| crystal | space group | system | theory | remark | result | experimental value |
|---|---|---|---|---|---|---|
| NiPdSi4 | P4/mmm | - | LDA | doubtful: the cell and its end members may not have kept one structure | energy of mixing ΔE$_{mix}$ (reference states: NiSi$_{2}$ and PdSi$_{2}$, both in space group Fm$\bar{3}$m) 14.85 meV/atom | - |
| CuAlO$_{2}$ | C2/m, No. 12 | - | GGA-PBEsol | - | mean atomic volume 10 Å³/atom | CuAlO2 (R-3m): volume = 10.04 Å³/atom (diffraction) |
| SrHfF$_{6}$ | R$\bar{3}$m, No. 166 | - | GGA-PBEsol | - | calculated smallest direct gap 6.701 eV | - |
| Sr$_{3}$Al$_{2}$SnGe | Imm2, No. 44 | - | r²SCAN | - | mean atomic volume 30 Å³/atom | - |
| NaLi$_{2}$AgI$_{4}$ | I$\bar{4}$2m, No. 121 | -4.5% uniaxial strain along [110] | r2SCAN+D4 | - | mean atomic volume 35 Å³/atom | - |
| Ga$_{3}$AlNAs$_{3}$ | Pm, No. 6 | +1% biaxial strain in the (001) plane | GGA-PBEsol | - | lowest zone-center optical phonon frequency (negative if imaginary) 47.19 cm^-1 | - |
| A15 Mo$_{3}$Ir | - | +2% uniaxial strain along [111], other dimensions held | PET-OMat-S (machine-learned potential) | - | lowest zone-center optical phonon frequency (negative if imaginary) 88.24 cm^-1 | - |
| HfS2 | Pnma | - | PET-MAD-S 1.6+D3(BJ) (machine-learned potential) | - | lowest zone-center optical phonon frequency (negative if imaginary) 58.35 cm^-1 | - |
| W3Mo3Al2C4 | P3m1 | - | GGA-PBEsol | - | incompressibility 242 GPa | - |
| K$_{2}$AgSbO$_{4}$ | I$\bar{4}$, No. 82 | +1% biaxial strain in the (001) plane | GGA-PBEsol | - | lowest zone-center optical phonon frequency (negative if imaginary) -40.78 cm^-1 | - |
| PbZnS$_{2}$ | Pmn2$_{1}$, No. 31 | at 1 GPa | LDA | - | calculated electronic band gap 0.2 eV | - |
| Ta$_{3}$Ga$_{2}$B$_{2}$ | Immm, No. 71 | - | vdW-DF-cx | - | mean atomic volume 13 Å³/atom | - |
| MgAu$_{2}$F$_{8}$ | C2/m, No. 12 | - | rVV10 | - | formation energy per atom -1.8 eV/atom | - |
| In$_{3}$GaAl$_{2}$As$_{6}$ | Pmm2, No. 25 | - | GW (G₀W₀@r2SCAN) | - | calculated smallest direct gap 1.268 eV | - |
| TaIrSn | F-43m | - | mTASK | - | effective mass of electrons 0.29 m₀ | - |
| ScAuZn$_{2}$ | I4/mmm, No. 139 | on the lattice of ScIrZn2 | HSE06 | - | calculated electronic band gap 0.0 eV | - |
| CdPtSn$_{2}$O$_{6}$ | Cmmm, No. 65 | at 6 GPa | PET-OMat-S (machine-learned potential) | without LO-TO splitting | ω$_{max}$(Γ) 714 cm^-1 | - |
| CaGeIn$_{4}$Se$_{8}$ | R3m, No. 160 | - | SevenNet-0 (machine-learned potential) | - | formation energy per atom -0.6 eV/atom | - |
| ZrNbSn$_{2}$Sb$_{2}$ | P4mm, No. 99 | - | MS-PBEl | - | mean atomic volume 23 Å³/atom | - |
| ZnSn$_{2}$ | C2/m, No. 12 | - | LDA | - | mean atomic volume 22 Å³/atom | - |
| Nb$_{3}$S$_{3}$SeTe$_{2}$ | Cm, No. 8 | - | LDA | - | DOS within ~0.2 eV of E$_{F}$ 0.868 states/eV per atom | - |
| VF$_{5}$ | P4/n, No. 85 | at 6 GPa | evGW@r2SCAN | - | calculated smallest direct gap 9.085 eV | - |
| IrPt | Pmma, No. 51 | on the lattice of CoPt | HSE06 | - | DOS within ~0.2 eV of E$_{F}$ 0.996 states/eV per atom | - |
| Cd$_{5}$ZnSe$_{4}$Te$_{2}$ | P3m1, No. 156 | - | PET-OMat-S (machine-learned potential) | - | elastic constant C$_{44}$ 13.49 GPa; Poisson's ratio (Hill) 0.340; isotropic aggregate V$_{P}$ 3.363 km s⁻¹; transverse wave speed c$_{T}$ in a polycrystalline solid 1.656 km s⁻¹; θ$_{D}$ from the mean sound velocity 176.3 K | - |
| Ga2Sc3N5 | R3m | - | MACE-MPA-0 (machine-learned potential) | without LO-TO splitting | ω$_{max}$(Γ) 640 cm^-1 | - |
| ZrNb$_{2}$CN$_{2}$ | Imm2, No. 44 | - | HSE06 | - | calculated electronic band gap 0.0 eV | - |
| Zr4Ti3VAs4 | C2/m | - | GGA-PBEsol | - | formation energy per atom -1.0 eV/atom | - |
| ZrPt3S8 | P-3m1 | - | LDA | - | effective mass of electrons 0.58 m₀ | - |
| TaV$_{2}$SiC$_{4}$ | P3m1, No. 156 | +1% biaxial strain in the (10-10) plane | GGA-PBEsol | - | mean atomic volume 12 Å³/atom | - |
| Mg$_{5}$CdS$_{2}$Se$_{2}$Te$_{2}$ | P1, No. 1 | - | PET-OMAD-S (machine-learned potential) | without LO-TO splitting | ω$_{max}$(Γ) 331 cm^-1 | - |
| AuCNS | R3m, No. 160 | - | B1WC | - | calculated electronic band gap 2.2 eV | - |
| chalcopyrite ZnGeAs$_{2}$ | - | - | PET-OMAD-S (machine-learned potential) | - | directionally averaged lattice thermal conductivity κ$_{L}$ at 300 K 16.34 W/m-K; in-plane (⊥ c) lattice thermal conductivity at 300 K 16.36 W/m-K; κ$_{L}$ along the c axis at 300 K 16.29 W/m-K; κ$_{l}$,avg (300 K, no isotope scattering) 16.79 W/m-K | thermal conductivity = 11 W/(m K) (300 K), thermal conductivity = 0.11 W/(cm K) (300 K) |